Computed values

formula & space group & system & theory & remark & result & observed \\
\hline
MnFe₂Si & #131 & (1 0 2) slab & r²SCAN & - & work function 4.29 eV & - \\
ZnTe & #186 & - & r²SCAN+rVV10 & - & density 5.68 g/cm³; energy above competing phases -200 meV/atom; cohesive energy 2.61 eV/atom & ZnTe (F-43m): cohesive energy 2.28 eV per atom (heats of formation); ZnTe (cubic, F-43m): density 5.636 g/cm³ (single crystal, 298 K) \\
Mg7Zn3O10 & Pmmn & - & DD-r²SCANH with spin-orbit coupling & - & excess of the least direct gap over the band gap by DD-r2SCANH 0.11 eV & - \\
CdCa₂SrS₄ & #65 & - & r²SCAN & - & volume 23.4 Å³ per atom & - \\
YRh2 & Fd-3m & - & r²SCAN & - & energy of formation -0.78 eV per atom & formation enthalpy -0.678 eV per atom (by direct-synthesis calorimetry) \\
GeSi₇ & #186 & - & HSE06 & - & calculated band gap 0.77 eV & - \\
SrLi₂GeO₄ & #152 & - & r²SCAN & - & volume 11.9 Å³ per atom & - \\
PrCoGe & P4/nmm & - & r²SCAN & - & shear modulus 43 GPa; Young's modulus 108 GPa & - \\
beryl-type Sc₂Be₃Si₆O₁₈ & - & - & PBEsol & - & density 2.61 g/cm³; energy above competing phases 4 meV/atom & density 2.8 g/cm³ (bazzite) \\
Pt₃Li & #139 & - & r²SCAN & - & elongation of the equilibrium shape 1.2; flatness of the equilibrium shape 1; share of the equilibrium shape on its main form of face 45 %; mean surface energy of the equilibrium shape 1.40 J/m²; formation energy of a 5 nm particle -0.179 eV per atom; sphericity of the equilibrium shape 0.93 & - \\
KMo6N9 & P-62m & interstitial H & r²SCAN & - & change of the cell's net moment with one H atom added 0.00 μB & - \\
MgLiCs₂AsTe & #11 & (0 0 1) slab & HSE06, as a correction to r²SCAN+rVV10 & - & ionisation energy by HSE06 1.98 eV; electron affinity by HSE06 -0.18 eV & - \\
Al₁₇Gd₁₂Si₃O₄₅N₃ & #1 & - & r²SCAN & - & shear modulus 109 GPa; Young's modulus 273 GPa & - \\
Al₅LiSb₄Te₂ & #5 & (2 0 1) slab & r²SCAN+rVV10 & - & surface energy 0.67 J/m² & - \\
Sn₄Pt₅Zr₄ & #215 & - & r²SCAN & - & net moment 0.00 μB per atom & - \\
Lu2Sn2O7 & Fd-3m & - & r²SCAN & - & volume 12.5 Å³ per atom & - \\
β-SeO₂ & - & - & r²SCAN+rVV10 & - & net moment 0.00 μB per atom & - \\
CdBiSbO₆ & #149 & - & r²SCAN+rVV10 & - & density 7.48 g/cm³; energy above competing phases 75 meV/atom; cohesive energy 3.95 eV/atom & - \\
NiAgF₆ & #2 & (1 1 0) slab & r²SCAN+U+rVV10 & - & surface energy 0.63 J/m² & - \\
NaLi6Pb8Cl24 & P-1 & - & HSEsol & - & energy of formation -1.43 eV per atom & - \\
Sc₄MnMgTe₈ & #216 & - & r²SCAN & - & volume 31.4 Å³ per atom & - \\
ScInSe2 & P63/mmc & - & r²SCAN & - & density 5.19 g/cm³; energy above competing phases 37 meV/atom; cohesive energy 4.24 eV/atom & - \\
Zr₃CN₂ & #139 & - & r²SCAN & - & net moment 0.00 μB per atom & - \\
CdPt₂Ti & #51 & - & r²SCAN & the magnetic order is undecided & net moment 0.00 μB per atom & - \\